Calculated properties

Task: estimate the SevenNet-0 (machine-learned potential) result for Sr₂HfNbO₆ in P2₁/c.
Answer: average volume per atom 13.7 Å^3/atom

Q: What does PBEsol give for As substituting for Si (site 1 of 3) in ordered NiGe₀.₂₅Si₀.₇₅ in Pm (1 out of 12) (remark: doubtful: it includes the strain energy of another functional's geometry)?
A: The substitution energy is 0.66 eV.

Q: What does PBE give for a (10-10) film of Al6C3SeS2 (about 10 Å thick ({11-20} on the underlying hexagonal axes))?
A: The theoretical direct gap Eg,dir is 1.574 eV.

Task: estimate the LDA result for a neutral missing O atom (3-fold site) in α-LiBO₂ (32-atom supercell).
Answer: theoretical width of the largest electronic gap close to EF 3.521 eV and theoretical E_gap (HOMO-LUMO) 3.521 eV
When undoped LiBO2 (P21/c) is measured, the optical gap is 7.56 eV (vacuum-UV transmission cutoff).

Q: What does PBEsol give for the (100) surface plane of PdNiGe₂ in Pmn2₁ (5.3-Å-thick slab)?
A: The surface energy σ is 1.40 J/m^2.

Q: What does PBEsol give for Cs₃P₂Cl₉ in P-3m1?
A: The formation energy is -1.32 eV atom⁻¹.

Task: estimate the PBE result for Cs2PbCdBr3Cl3 in Cmmm.
Answer: formation energy -1.43 eV atom⁻¹

Q: What does PBEsol give for ZrCoBi in F-43m?
A: The lattice parameter a is 6.140 Å, the mass per unit volume is 10.30 g/cm^3, the mean distance to the closest neighbouring atom is 2.659 Å and the shortest interatomic distance d_min is 2.659 Å.
As measured, ZrCoBi (F-43m) has a = 6.174 Å (polycrystal, X-ray diffraction).

Task: estimate the HSE06 result for LiCuS in P4₂/mmc.
Answer: theoretical VBM–CBM gap 1.81 eV
Measurements on LiCuS (phase not stated) find an optical gap of 2.0 eV (assuming indirect transition, sputtered film, optical transmission and reflection).

Task: estimate the LDA result for fcc Ag.
Answer: DOS near EF (about ±0.4 eV) 0.283 states/eV per atom

Task: estimate the PBE result for the (110) surface plane of W₂AlSi₃ in P4mm (4.6-Å-thick slab).
Answer: DOS near EF (about ±0.2 eV) 0.568 states/eV per atom

Q: What does PBE give for Ta in Im-3m?
A: The DOS near EF (about ±0.4 eV) is 1.299 states/eV per atom.

Task: estimate the r²SCAN+D3(BJ) result for InSbSTe₂ in R3m.
Answer: lattice parameter a 4.134 Å and c 29.25 Å

Q: What does LDA give for the (11-20) surface plane of ordered GaP₀.₂As₀.₈ in R3m (6.0-Å-thick slab)?
A: The electron affinity χ is 4.90 eV.

Q: What does PBEsol give for the (110) surface plane of MnPd₂Li in Fm-3m (8.5-Å-thick slab)?
A: The work function Φ is 4.18 eV.

Task: estimate the PBE result for Ga substituting for Ge in GeSi₃C₃Sn in P3m1 (1 out of 4) (remark: doubtful).
Answer: substitution energy -0.20 eV

Q: What does r²SCAN+D3(BJ) give for a neutral Au self-interstitial in gamma-brass Au₅Cd₈ (26-atom supercell) (remark: doubtful)?
A: The DOS near EF (about ±0.4 eV) is 0.205 states/eV per atom.

Q: What does LDA give for a free-standing 2D crystal of GeS₂ in P4₂/nmc (1 ML)?
A: The E_vac − E_VBM is 5.36 eV.

Task: estimate the PBE result for MgSnO₃ in R32.
Answer: me* 0.25 m_0

Task: estimate the HSE06@PBE result for the (10-10) surface plane of wurtzite BN (15.5-Å-thick slab).
Answer: theoretical VBM–CBM gap 5.30 eV
As measured, bulk BN (hexagonal, P63/mmc) has a band gap of 6.4 eV (approximate).

Task: estimate the HSEsol result for KTlTiF₆ in P3m1.
Answer: theoretical VBM–CBM gap 4.98 eV

Q: What does r²SCAN+rVV10 give for Pt4S2Se3Te3 in P3m1 (remark: doubtful: it relaxed to a cell whose proportions differ from the given one's by over 8%)?
A: The DOS near EF (about ±0.4 eV) is 0.273 states/eV per atom.

Q: What does LDA give for a free-standing 2D crystal of ordered In₀.₅Ga₀.₅Te₀.₅Se₀.₅ (remark: doubtful: it includes the strain energy of another functional's geometry)?
A: The formation energy is -0.33 eV atom⁻¹.

Q: What does PBE+D3(BJ) give for WReS2Te2 in Pm?
A: The formation energy is -0.29 eV atom⁻¹.